Calculated properties

Formula	Symmetry	System	Functional	V/N [Å³/atom]	experiment
monoclinic CaO5Te2	C2/c	-	PBEsol	16	CaO5Te2 (P21/c): volume = 16.87 Å³/atom (293 K, diffraction)
rhombohedral CdHg3Se7Zn3	R3m	-	PBEsol	26	-
α-Sr2VO4	I4/mmm	-	PBEsol	13	volume = 13.22 Å³/atom (diffraction)
orthorhombic Se5V2	Pmmn	-	HSE06+D3	29	-
C2H3As	Cmc21	-	vdW-DF-cx	14	-
TaCu6Al5	Cmmm	-	r2SCAN+rVV10+SOC	13	-
trigonal BaSe3Sm2	P-3m1	-	PET-OMat-S (machine-learned potential)	29	-
rhombohedral BaBi2HfO6	R3	-	r²SCAN	16	-
hexagonal SZr2	P63/mmc	at 2.5 GPa	OFR2	20	-
tetragonal InPSn	I4mm	-	r²SCAN	24	-
tetragonal AgPt5	P4/mmm	-	LDA	15	-
orthorhombic AgClK2	Cmcm	-	PBEsol	33	-
tetragonal MoNb4	I4/m	-	r²SCAN	17	-
hexagonal CoIn8	P-62m	+1.5% biaxial strain in the (0001) plane	r²SCAN	24	-
rhombohedral Bi2CoIn2Ni	R3m	-	BEEF-vdW	23	-
tetragonal ordered In0.75Ga0.25As0.75P0.25	P4/mmm	-	PBEsol	21	-
monoclinic AlNi6Tl3Y2	C2/m	+3% biaxial strain in the (100) plane	r²SCAN	17	-
orthorhombic GaInN3Y	Imm2	-	r2SCAN+rVV10	12	-
monoclinic NbPdTaTe6	Cm	-	r2SCAN+rVV10	27	-
triclinic C4H5Br3O3	P-1	at 6 GPa	HSE06+D3	11	-
rhombohedral Cd7S5SeTe	R3m	-	MACE-MPA-0 (machine-learned potential)	22	-
RhCo7	P-6m2	-	PBEsol	11	-
monoclinic ordered InTa0.5Nb0.5O4	P2	-	LAK	12	-
triclinic C5H7N11O6	P-1	at 1 GPa	SCAN+rVV10	9	C5H7N11O6 (P-1) at ambient pressure: volume = 9.97 Å³/atom (150 K, diffraction)
tetragonal ordered BeGe0.5Si0.5Sb2	I-4	-	PBEsol	24	-
Fe6Al2GaB6	C2/m	-	SevenNet-0 (machine-learned potential)	9	-
orthorhombic ordered Sb2Se0.5Te2.5	Imm2	at 1.5 GPa	r2SCAN-L	30	-
Ni3GeS4	Amm2	-	PBEsol	16	-
monoclinic CCl3F3Ge	C2/m	-	r2SCAN+rVV10+SOC	21	-
monoclinic AlAsPTl	Cm	-	r²SCAN	25	-
triclinic AlMo8NiTi2	P-1	at 6 GPa	PBEsol	15	-
orthorhombic CaO3Zn2	Immm	-	r²SCAN	11	-